Calculated properties

palladium cobalt nickel silicide (Pd2CoNiSi4) (P4mm) ((1,1) superlattice) was studied in SevenNet-l3i5 (machine-learned potential), where its heat of formation equals -0.35 eV per atom.
intermetallic V3Mn3Sn2 (P-6m2) was studied in r2SCAN (remark: doubtful), where its near-Fermi-level density of states (DOS, window half-width ≈ 0.4 eV) equals 0.920 states/eV per atom, its spin polarisation of the electronic states near the Fermi level equals 2.48 % and its highest spin magnetic moment among all atomic sites equals 2.537 Bohr magnetons.
ordered LiAlPI0.5Br0.5 (P3m1) ((1,1) superlattice) was studied in MACE-MPA-0 (machine-learned potential), where its maximum zone-centre phonon frequency ω_max of the modelled cell equals 455.7 cm⁻¹.
titanium molybdenum sulfide (TiMoS4) (P-6m2) was studied in PBE+D3(BJ), where its unit-cell parameter a equals 3.217 Å, its unit-cell parameter c equals 11.87 Å, its density ρ equals 4.246 g/cm³, its ⟨d_NN⟩ equals 2.408 Å and its mean S–neighbor distance (3 nearest neighbors) equals 2.408 Å.
Within PET-MAD-S 1.6 (machine-learned potential), SnPbSi4Ge6 (Pmm2) (2 + 2 superlattice) is found to have a mean atomic volume of 23.9 Å³/atom.
Within PET-MAD-S 1.6+D3(BJ) (machine-learned potential), a two-dimensional (2D) nanosheet of indium telluride (InTe) (bilayer, parallel stacking, Te over Te) is found to have a bilayer binding energy of 0.161 J/m².
Within HSE06@PBE, ordered Mo0.5W0.5O3 (Fm-3m) ((1,1) superlattice) is found to have a theoretical bandgap of 1.77 eV.
MnP-type PtGe (Pnma) was studied in revPBE, where its near-Fermi-level density of states (DOS, window half-width ≈ 0.4 eV) equals 0.286 states/eV per atom.
Within SevenNet-0 (machine-learned potential), ordered PbGe0.5Si0.5 (P-4m2) is found to have a polycrystalline shear modulus in the Voigt-Reuss-Hill approximation of 8.78 GPa, a Young's modulus E in the Hill approximation of 24.67 GPa, a C11 of 56.08 GPa, a C12 of 35.61 GPa, a C13 of 37.06 GPa and a C33 of 54.19 GPa.
ordered In0.75Al0.25As (Cm) was studied in PET-MAD-S 1.6 (machine-learned potential), where its mean atomic volume equals 26.9 Å³/atom.
A two-dimensional (2D) nanosheet of molybdenum selenide (MoSe2) (parallel-stacked bilayer with Se in the hollow position) was studied in HSE06@PBE, where its theoretical bandgap equals 1.60 eV.
Ta2TiCN2 (Pm) was studied in r2SCAN, where its near-Fermi-level density of states (DOS, window half-width ≈ 0.4 eV) equals 0.377 states/eV per atom.
TiMoSeS (P3m1) was studied in PET-OMAD-S (machine-learned potential), where its polycrystalline shear modulus in the Voigt-Reuss-Hill approximation equals 102.0 GPa, its Young's modulus E in the Hill approximation equals 252.7 GPa, its C11 equals 239.2 GPa, its C12 equals 93.95 GPa, its C13 equals 120.0 GPa and its C33 equals 326.8 GPa.
gallium phosphide (GaP) was studied in GFN1-xTB (tight binding), where its B_0 equals 69 GPa. In the lab, it shows a bulk modulus of 88.7 GPa.
AlAg (P4/mmm) (1 + 1 superlattice) was studied in r2SCAN+rVV10, where its (ρλ)_c equals 8.872 10⁻¹⁶ Ω m².
Within LDA, a two-dimensional (2D) nanosheet of tungsten sulfide (WS2) is found to have a heat of formation of -1.01 eV per atom.
Within PBE, ordered In0.5Al0.5As0.75Sb0.25 (C2) is found to have a reciprocal of the direction-averaged inverse hole effective mass of 0.115 mₑ.
Sn4SSe3 (Pm) was studied in rev-vdW-DF2, where its heat of formation equals -0.50 eV per atom.
ordered WS1.5Te0.5 (P3m1) was studied in rev-vdW-DF2, where its mean atomic volume equals 19.6 Å³/atom.
Within AM05, ZrSeTe (C2/m) is found to have a theoretical bandgap of 0.00 eV.
A two-dimensional (2D) nanosheet of WSSe (180°-twisted bilayer, Se-on-S stacking) was studied in HSE06@PBE (remark: doubtful), where its ionization energy equals 6.01 eV.
ordered Cs0.5K0.5SnI3 (P4/mmm) ((1,1) superlattice) was studied in LAK (remark: doubtful: it includes the strain energy of another functional's geometry), where its heat of formation equals -1.10 eV per atom.
Within r2SCAN, AgAuYTlO4 (P3m1) (1 + 1 superlattice) (remark: doubtful: it includes the strain energy of another functional's geometry) is found to have a heat of formation of -1.53 eV per atom.
Within PBEsol, Ca2Mg2As2IBr (Pmm2) (1 + 1 superlattice) is found to have a conduction-band effective mass of 0.20 mₑ.
Within SevenNet-0 (machine-learned potential), YBiO2Cl2 (P4mm) (1 + 1 superlattice) is found to have a B_0 of 61 GPa.
A two-dimensional (2D) nanosheet of PtSSe (two monolayers stacked with a 180° twist, selenium above selenium) was studied in LDA (remark: doubtful), where its electron affinity equals 5.13 eV.
Al4N2PAs (Pm) was studied in rVV10, where its near-Fermi-level density of states (DOS, window half-width ≈ 0.4 eV) equals 0.077 states/eV per atom.
ordered Hf0.5Ti0.5C (P-6m2) was studied in RPBE (remark: doubtful: it includes the strain energy of another functional's geometry), where its heat of formation equals -0.70 eV per atom.
Within PBE, NaBiSe2 (P3m1) is found to have a mean atomic volume of 34.4 Å³/atom.
A sheet of Pt2STe (two layers, parallel, S over Te) was studied in LDA, where its near-Fermi-level density of states (DOS, window half-width ≈ 0.2 eV) equals 0.532 states/eV per atom.
Within PBE, 4H-Ag (P63/mmc) is found to have a unit-cell parameter a of 2.919 Å, a unit-cell parameter c of 9.669 Å, a density ρ of 10.04 g/cm³, a ⟨d_NN⟩ of 2.919 Å and a mean Ag–neighbor distance (12 nearest neighbors) of 2.933 Å. As measured, Ag (P63/mmc) has a = 2.886, c = 10 Å (diffraction). As measured, Ag (Fm-3m) has a density of 10520 kg/m³ (approximate).
A sheet of InGaS2 (two layers, parallel, S over Ga) was studied in HSE06 (remark: doubtful), where its electron affinity equals 3.87 eV.